formula  symmetry  system  functional  remark  result  measured
orthorhombic N3PSi  #38  -  DFT (LDA)  -  formation energy -1.1 eV per atom  -
orthorhombic BiO6Pb2Ta  #38  -1% biaxial strain in the (001) plane  DFT-PBEsol  -  effective mass of electrons 0.53 m0  -
cubic CuPdPtSn  #216  -  SevenNet-l3i5 (machine-learned potential)  without LO-TO splitting  highest Γ-point phonon frequency 167 cm-1  -
ZnSnCTe  I212121  -  PET-OMat-S (machine-learned potential)  -  minimum optical phonon frequency ω_min at the Γ point (imaginary modes negative) 73.99 cm-1  -
cubic CuGaNiPd  #216  -  DFT (LDA)  -  theoretical bandgap 0.0 eV  -
trigonal ordered Ta0.5Nb0.5N  #156  at 5 GPa  DFT-r2SCAN  -  change in cell volume -2.002 %  -
orthorhombic ordered Ge0.5Si0.5O2  #20  +2% uniaxial strain along [001], other dimensions held  PBEsol+D3(BJ)  -  theoretical bandgap 4.2 eV  -
rhombohedral AgTaO3 (silver tantalate)  #167  -1.5% uniaxial strain along [0001]  DFT-PBEsol  -  mean atomic volume 12 Å3/atom  unstrained AgTaO3 (R3c): volume 12.10 Å³/atom (diffraction)
orthorhombic ordered Mg0.5Zn0.5O  #31  -  DFT-PBE  -  unit cell dimension a 3.300 angstrom; lattice parameter b 5.669 angstrom; cell length c 5.241 angstrom; density ρ 4.122 g/cm^3; nearest-neighbor distance averaged over all atoms 1.990 angstrom  -
rhombohedral AlCSiTa  #160  -  DFT-PBE  -  density ρ 7.729 g/cm^3; nearest-neighbor distance averaged over all atoms 2.255 angstrom; unit cell dimension a 3.052 angstrom; cell length c 19.81 angstrom; mean bond length between the Ta site and its 3 nearest neighbours 2.228 angstrom  -
S6Sn2Zr  -  2D slab, on the lattice of TiSn2S6  HSE03  -  ionisation energy 7.0 eV  -
Sc2GaN3  Immm  +1.2% uniaxial strain along [100]  PET-OMat-S (machine-learned potential)  -  minimum optical phonon frequency ω_min at the Γ point (imaginary modes negative) 85.67 cm-1  -